{"compound": "Mg3Y3PdCu2", "space_group": "P-62m", "method": "GGA-PBEsol", "N(E) within ~0.2 eV of E_F [states/eV per atom]": 0.993, "Voigt–Reuss–Hill shear modulus [GPa]": 18.98, "E_VRH [GPa]": 52.09, "single-crystal elastic constant C11 [GPa]": 89.32, "single-crystal elastic constant C12 [GPa]": 53.34, "single-crystal elastic constant C13 [GPa]": 62.12}
{"compound": "HfGe2Si3N8", "space_group": "R-3m", "system": "neutral point defect N_i, 28-atom host supercell, chemical potentials taken from the elemental phases", "method": "r2SCAN meta-GGA", "remark": "doubtful: two programs disagree under PBEsol", "formation enthalpy [eV]": 3.19}
{"compound": "Hf2Sb", "space_group": "I4/mmm", "system": "(001) surface, 18.9 Å film", "method": "DFT-LDA", "N(E) within ~0.2 eV of E_F [states/eV per atom]": 1.119}
{"compound": "(11-20)-oriented ZnAuLaAs2 surface", "space_group": "P3m1", "system": "film 6.5 angstroms in thickness", "method": "r2SCAN meta-GGA", "surface energy [J/m^2]": 0.72}
{"compound": "MoTaAs4", "space_group": "P2/m", "method": "MACE-MPA-0 (machine-learned potential)", "E_form [eV per atom]": -0.36}
{"compound": "Nb2Ta2CN3", "space_group": "P-3m1", "method": "SOGGA", "N(E) within ~0.4 eV of E_F [states/eV per atom]": 0.360, "Voigt–Reuss–Hill shear modulus [GPa]": 154.7, "E_VRH [GPa]": 401.3, "single-crystal elastic constant C11 [GPa]": 509.8, "single-crystal elastic constant C12 [GPa]": 173.9, "single-crystal elastic constant C13 [GPa]": 276.6}
{"compound": "SrLaPd2As2", "space_group": "Imm2", "method": "GGA-PBEsol", "remark": "doubtful", "excess enthalpy over a mechanical mixture of P63/mmc LaPdAs and P63/mmc SrPdAs [meV per atom]": -6.612}
{"compound": "InSn2", "space_group": "I4/mmm", "system": "(001) surface, 14.7 Å film", "method": "LDA+SOC", "remark": "doubtful", "N(E) within ~0.2 eV of E_F [states/eV per atom]": 0.618}
{"compound": "HgBr2", "space_group": "P-3m1", "system": "two-dimensional crystal, 3 layers thick", "method": "rev-vdW-DF2", "conduction band minimum below the vacuum level [eV]": 5.49}
{"compound": "IrTa4", "space_group": "I4/m", "method": "PET-MAD-S 1.6 (machine-learned potential)", "remark": "without LO-TO splitting", "highest-frequency Γ mode without LO–TO splitting [cm-1]": 174}
{"compound": "NiPt2Y3", "space_group": "P2_1/m", "system": "neutral point defect Pt_Ni, 24-atom supercell", "method": "HSE06 hybrid DFT", "N(E) within ~0.4 eV of E_F [states/eV per atom]": 0.520}
{"compound": "Ba6IrPtAu2", "space_group": "R3", "method": "TM", "remark": "doubtful: it includes the strain energy of another functional's geometry", "E_form [eV per atom]": -0.28}
{"compound": "CoRuTaMg", "space_group": "F-43m", "system": "point defect Ni_Co, on 1 of 8 sublattice sites", "method": "MS0", "remark": "doubtful: it includes the strain energy of another functional's geometry", "substitution energy E_sub [eV]": 0.40}
{"compound": "P4N3Cl11", "space_group": "R3", "system": "Si substituting for N, 1 in 6", "method": "PBEsol+D3", "total spin moment m_s of the cell [Bohr magnetons]": 1, "largest local spin magnetic moment μ_spin [Bohr magnetons]": 0.612}
{"compound": "(110)-oriented Al4Ni5Sc surface", "space_group": "P4/mmm", "system": "film 8.2 angstroms in thickness", "method": "SG4", "remark": "doubtful: it includes the strain energy of another functional's geometry", "surface energy [J/m^2]": 1.74}
{"compound": "(100)-oriented Cu3Rh surface", "space_group": "I4/mmm", "system": "film 3.7 angstroms in thickness", "method": "GGA-PBEsol", "theoretical band gap [eV]": 0.00}
{"compound": "(11-20)-oriented AlFeMnMoV surface", "space_group": "R3m", "system": "film 4.1 angstroms in thickness", "method": "HISS", "remark": "doubtful: it includes the strain energy of another functional's geometry", "surface energy [J/m^2]": 3.06}
{"compound": "(110)-oriented AuPtCa2 surface", "space_group": "P4/mmm", "system": "film 5.0 angstroms in thickness", "method": "HSE03", "E_vac − E_F [eV]": 2.71}
{"compound": "Sr3Fe3Si2NbO14", "space_group": "P321", "method": "r²SCAN+rVV10", "remark": "not the ground state", "largest local spin magnetic moment μ_spin [Bohr magnetons]": 3.884, "expt.": "ordered moment = 3.87 μB (for Fe, 1.8 K, neutron powder diffraction)"}
{"compound": "Zn3CdS2Se2", "space_group": "Cm", "method": "GGA-PBEsol", "shear sound speed (polycrystalline) [km s⁻¹]": 2.301, "elastic Debye temperature θ_D [K]": 273.7}
{"compound": "Ga3InP3As", "space_group": "Amm2", "system": "point defect B_Ga (next to 1 As and 3 P), on 1 of 12 sublattice sites", "method": "r²SCAN+rVV10", "substitution energy E_sub [eV]": 1.50}
{"compound": "rhombohedral CrI3", "method": "HSE06+D3(BJ)", "largest local spin magnetic moment μ_spin [Bohr magnetons]": 3.325, "expt.": "ordered moment = 3 μB (for Cr, 4 K, neutron powder diffraction)"}
{"compound": "PdRuYLa", "space_group": "F-43m", "method": "MACE-MPA-0 (machine-learned potential)", "frequency of the lowest Γ-point optical mode (negative values denote imaginary frequencies) [cm-1]": 65.49}
{"compound": "Ga6N3PAs2", "space_group": "P31m", "method": "GGA-PBEsol", "atomic volume [Å^3/atom]": 16.2}